Q: What does DFT-r2SCAN give for Pt3NiGeSi3 [Pm]?
A: The formation energy per atom is -0.58 eV atom⁻¹.

Q: What does DFT-r2SCAN give for NaBi2 [Fd-3m]?
A: The bulk modulus B is 35 GPa.

Q: What does DFT-PBE give for YFeNi4O8 [F-43m]?
A: The lattice parameter along the a axis is 8.481 Å, the density is 5.526 g/cm^3 and the mean nearest-neighbor separation is 1.981 Å.

Q: What does DFT (LDA) give for 2H-SiC [P63mc]?
A: The S-wave velocity of the polycrystalline material is 7.625 km/s and the θ_D^el is 1153 K.
Measurements on SiC (phase not stated) find a transverse speed of sound of 7.52 km/s (ceramic, 293 K, sintered) and a Debye temperature of 1200 K (298 K).

Task: estimate the DFT (LDA) result for ScSbSeTe2 [R3m] (-1% biaxial strain in the (0001) plane) (remark: doubtful).
Answer: density of states within about 0.2 eV of the Fermi energy 0.026 states/eV per atom

Q: What does PET-OMat-S (machine-learned potential) give for Ga5PSb4 [R3m]?
A: The bulk modulus B is 48 GPa.

Q: What does WC give for Hf2ZrVO8 [Cmmm] (remark: doubtful: it includes the strain energy of another functional's geometry)?
A: The formation energy per atom is -3.15 eV atom⁻¹.

Q: What does DFT-PBEsol give for W5Ge4Si6 [Cm] (-2% (001) biaxial strain)?
A: The lattice parameter along the a axis is 12.32 Å, the b lattice parameter is 3.181 Å, the unit-cell parameter c is 10.35 Å, the density is 11.28 g/cm^3, the mean nearest-neighbor separation is 2.580 Å and the shortest Ge nearest-neighbour distance is 2.571 Å.

Task: estimate the DFT-PBEsol result for fcc Pt.
Answer: density of states within about 0.2 eV of the Fermi energy 1.860 states/eV per atom and mean magnitude of the group velocity on the Fermi surface 4.194 10⁵ m/s

Task: estimate the DFT-r2SCAN result for LaTaO4 [Cmc21] (applied [100]–[010] shear of +1.5%) (remark: doubtful).
Answer: hole conductivity effective mass (directional harmonic mean) 2.563 mₑ

Task: estimate the GLLB-SC result for MgGeN2 [P3m1] (remark: doubtful).
Answer: hole conductivity effective mass (directional harmonic mean) 0.864 mₑ

Task: estimate the DFT-PBE result for TiCoNiSi3 [R3m] (+1% biaxial strain in the (0001) plane).
Answer: lattice parameter along the a axis 3.879 Å, unit-cell parameter c 19.36 Å, density 4.931 g/cm^3, mean nearest-neighbor separation 2.350 Å, shortest Ni nearest-neighbour distance 2.384 Å and longest Ni–X distance (X = first-shell neighbor) 2.519 Å

Task: estimate the DFT-PBE result for Ru2IrNi [Pmm2] (+1.5% [100] uniaxial strain, lateral dimensions fixed).
Answer: density of states within about 0.2 eV of the Fermi energy 1.278 states/eV per atom, mean magnitude of the group velocity on the Fermi surface 2.944 10⁵ m/s, strain-induced change in total energy 4.304 meV per atom and stress along the uniaxial loading direction (positive for tension) 6.904 GPa

Q: What does DFT-PBEsol give for GaBNSb [Pmn21]?
A: The lowest q = 0 optical phonon frequency ν_opt (minus sign if imaginary) is 86.59 cm⁻¹.

Q: What does DFT-PBEsol give for La3InC [Pm-3m]?
A: The formation energy per atom is -0.32 eV atom⁻¹.

Task: estimate the DFT (LDA) result for CdSiSb2 [P3m1].
Answer: average volume per atom 29.6 Å³/atom

Task: estimate the SevenNet-l3i5 (machine-learned potential) result for PbHgSSe [R3m] (remark: without LO-TO splitting).
Answer: highest Γ-point phonon frequency 189 cm⁻¹

Task: estimate the DFT-PBE result for a 2D sheet of Hf3VS8 (remark: doubtful: it includes the strain energy of another functional's geometry).
Answer: formation energy per atom -1.34 eV atom⁻¹

Q: What does DFT-PBE give for MnFeCoPd [Amm2]?
A: The lattice parameter along the a axis is 4.188 Å, the b lattice parameter is 5.995 Å, the unit-cell parameter c is 8.484 Å, the density is 8.611 g/cm^3 and the mean nearest-neighbor separation is 2.526 Å.

Task: estimate the PET-OMAD-S (machine-learned potential) result for HfTa2Si3C6 [P3m1].
Answer: elastic constant C44 39.92 GPa

Task: estimate the GW (G₀W₀@PBE) result for B3 ZnO.
Answer: computed E_g 1.89 eV
When it is measured, the band gap is 3.27 eV (zinc blende).

Q: What does DFT-PBE give for wurtzite AlN [P63mc]?
A: The average volume per atom is 10.6 Å³/atom.
When AlN (P63mc) is measured, the volume is 10.43 Å³/atom (diffraction).

Q: What does SevenNet-0 (machine-learned potential) give for Fe5Ni3 [C222] (remark: without LO-TO splitting)?
A: The highest Γ-point phonon frequency is 281 cm⁻¹.

Task: estimate the MACE-MPA-0 (machine-learned potential) result for ThHg2 [P63/mmc] (remark: doubtful: it relaxed to a cell whose proportions differ from the given one's by over 8%).
Answer: elastic constant C44 36.22 GPa, Voigt-Reuss-Hill Poisson ratio ν_VRH 0.323, speed of sound (longitudinal, polycrystalline) 2.924 km/s, S-wave velocity of the polycrystalline material 1.496 km/s and θ_D^el 169.1 K

Task: estimate the DFT (LDA) result for PdPtCo2O4 [C2/m] (-1% (010) biaxial strain).
Answer: longest Co–X distance (X = first-shell neighbor) 1.866 Å and ε_zz (z normal to the (010) plane) 0.935 %

Q: What does MACE-MPA-0 (machine-learned potential) give for RbKAu2 [Fm-3m]?
A: The average volume per atom is 34.6 Å³/atom.

Task: estimate the PBE+D3(BJ) result for TiPt3SSe7 [P3m1].
Answer: lattice parameter along the a axis 3.698 Å, unit-cell parameter c 20.40 Å, density 8.373 g/cm^3, mean nearest-neighbor separation 2.511 Å, shortest Ti nearest-neighbour distance 2.471 Å and longest Ti–X distance (X = first-shell neighbor) 2.615 Å

Q: What does PBE+D3(BJ) give for PtPb2 [P-3m1]?
A: The computed E_g is 0.00 eV.

Task: estimate the GW (G₀W₀@PBE) result for InGaS2 [P-3m1].
Answer: computed E_g 1.93 eV

Task: estimate the DFT-r2SCAN result for AuCrO2 [C2/m].
Answer: polycrystalline shear modulus in the Voigt-Reuss-Hill approximation 58.68 GPa, Hill-averaged Young's modulus 158.8 GPa, maximum spin magnetic moment on a single atom 2.415 Bohr magnetons, Voigt-Reuss-Hill Poisson ratio ν_VRH 0.353, speed of sound (longitudinal, polycrystalline) 5.148 km/s and S-wave velocity of the polycrystalline material 2.452 km/s

Task: estimate the TPSS result for CoCu2 [Fm-3m].
Answer: density of states within about 0.2 eV of the Fermi energy 0.905 states/eV per atom, mean magnitude of the group velocity on the Fermi surface 3.171 10⁵ m/s, electron spin polarization in an energy window around E_F -64.74 % and maximum spin magnetic moment on a single atom 1.759 Bohr magnetons

Task: estimate the GFN1-xTB (tight binding) result for GaAlPAs [Pmm2] (under uniaxial strain of -0.8% in the [010] direction).
Answer: average volume per atom 22.1 Å³/atom